Computed values

TaNbC [P-3m1, No. 164]
functional: DFT-PBE
bulk modulus: 240 GPa

Sn₂SbNbO₆ [Pmm2, No. 25]
functional: MACE-MPA-0 (machine-learned potential)
lowest optical phonon at the zone centre (negative if imaginary): -209.2 cm⁻¹

NbSeTe [P3m1, No. 156], -3.6% biaxial strain in the (0001) plane, other dimensions held
functional: DFT (LDA)
remark: doubtful: it includes the strain energy of another functional's geometry
energy relative to the unstrained cell: 24.98 meV/atom

Ca6MgTl [R-3m], +3% biaxial strain in the (0001) plane, other dimensions held
functional: SevenNet-l3i5 (machine-learned potential)
energy relative to the unstrained cell: 8.459 meV/atom
mean in-plane stress, positive in tension: 1.218 GPa

Co₃Pd [P-6m2, No. 187]
functional: DFT-PBEsol
lattice constant a: 2.563 Å
lattice constant c: 8.146 Å
density: 10.15 g/cm³
mean distance to the nearest neighbour: 2.453 Å

GaBP₂ [P-4m2, No. 115]
functional: DFT-r2SCAN
electron effective mass: 0.26 m_e

CaZrRh₂In₁₀ [Pmmm, No. 47], -3.6% uniaxial strain along [001], other dimensions held
functional: optB88-vdW
density of states within about 0.4 eV of the Fermi level: 0.406 states/eV per atom
energy relative to the unstrained cell: 10.98 meV/atom
uniaxial stress, positive in tension: -4.491 GPa

pre-perovskite PbTiO₃, -1.5% biaxial strain in the (001) plane
functional: DFT-PBE
lattice constant a: 12.49 Å
lattice constant c: 3.828 Å
density: 6.741 g/cm³
mean distance to the nearest neighbour: 1.930 Å
shortest distance from O to its first shell of neighbours: 1.779 Å
longest distance from O to its first shell of neighbours: 1.975 Å
lab value: unstrained PbTiO3 (tetragonal, P4mm): density = 7.94 g/cm³ (calculated from crystal structure); unstrained PbTiO3 (I4/m): a = 12.385, c = 3.82 Å (293 K, diffraction)

V3Mn3Pb2 [Pm], on the lattice of V3Mn3Sn2
functional: DFT-PBEsol
density of states within about 0.2 eV of the Fermi level: 0.803 states/eV per atom
spin polarisation near the Fermi level: 15.15 %
largest spin moment on one atom: 1.756 μB

ordered Ga₀.₅Al₀.₅N [P3m1, No. 156]
functional: PBE+D3(BJ)
electron effective mass: 0.25 m_e

LiNiO₂ [P4/mmm, No. 123]
functional: DFT-PBEsol
density of states within about 0.4 eV of the Fermi level: 0.713 states/eV per atom
spin polarisation near the Fermi level: -7.86 %
largest spin moment on one atom: 0.117 μB

quartz (SiO₂) [P3₂21, No. 154], +2% biaxial strain in the (0001) plane, other dimensions held
functional: DFT-PBEsol
lowest optical phonon at the zone centre (negative if imaginary): 107.3 cm⁻¹

Mn₃Co₃S₈ [R-3m, No. 166], -1.2% biaxial strain in the (0001) plane
functional: DFT-PBE
magnetic moment: 0.4 μB/atom

wurtzite HgTe
functional: PET-MAD-S 1.6 (machine-learned potential)
volume: 36 Å³/atom
lab value: HgTe (F-43m): volume = 33.85 Å³/atom (diffraction)

Rb6GaAlO6 [Cm], -1.2% biaxial strain in the (001) plane
functional: MACE-MPA-0 (machine-learned potential)
energy relative to the unstrained cell: 0.799 meV/atom
mean in-plane stress, positive in tension: -0.511 GPa

RhTa₃O₈ [P2/m, No. 10]
functional: vdW-DF2
volume: 13 Å³/atom

β-ErH₂
functional: DFT-r2SCAN
magnetic moment: 0.9 μB/atom

MoReS₄, 2D sheet
functional: DFT-r2SCAN
work function: 4.6 eV

ordered CdS₀.₅Se₀.₅ [P-4m2, No. 115], +3.6% shear strain between [100] and [001]
functional: DFT-PBEsol
lowest optical phonon at the zone centre (negative if imaginary): 46.66 cm⁻¹

Mo2RuCuAl8 [Pmm2], -1% biaxial strain in the (001) plane
functional: DFT-PBEsol
density of states within about 0.4 eV of the Fermi level: 0.467 states/eV per atom
energy relative to the unstrained cell: 3.513 meV/atom
mean in-plane stress, positive in tension: -3.254 GPa

LiInO2 [I41/amd]
functional: PBE+D3
remark: without LO-TO splitting
highest zone-center phonon: 533 cm-1

Hf₂MoN₃ [Immm, No. 71]
functional: DFT-PBEsol
remark: doubtful: it includes the strain energy of another functional's geometry
formation energy: -1.6 eV/atom

HfCl₄ [P2/c, No. 13]
functional: DFT-PBE
calculated smallest direct gap: 4.005 eV

ordered InP₀.₅As₀.₅ [P-4m2, No. 115]
functional: DFT-r2SCAN
remark: without LO-TO splitting
highest zone-center phonon: 298 cm-1

Ga₃Al₂PAs₄ [R3m, No. 160], +1% uniaxial strain along [0001]
functional: TPSS
calculated band gap: 1.0 eV

HgZn3S2Se2 [Cm], -1.5% uniaxial strain along [100]
functional: MACE-MPA-0 (machine-learned potential)
energy relative to the unstrained cell: 1.254 meV/atom
uniaxial stress, positive in tension: -1.131 GPa

Sb2FeNiS2 [Pm]
functional: DFT-PBE
remark: doubtful
density of states within about 0.2 eV of the Fermi level: 0.681 states/eV per atom

Al4Hf2C5 [R-3m]
functional: DFT-PBEsol
density of states within about 0.4 eV of the Fermi level: 0.151 states/eV per atom

VNbC₂ [P4/mmm, No. 123]
functional: DFT-PBE
volume: 10 Å³/atom

LiAg2Cd [Fm-3m]
functional: DFT-PBE
formation energy: -0.2 eV/atom

CoIr₃ [Pmmm, No. 47]
functional: DFT-PBE
magnetic moment: 0.3 μB/atom

TiWRu₃Ni₃ [Pmm2, No. 25], +3% biaxial strain in the (100) plane
functional: DFT-PBE
longest distance from Ti to its first shell of neighbours: 2.793 Å
strain normal to the (100) plane: -3.838 %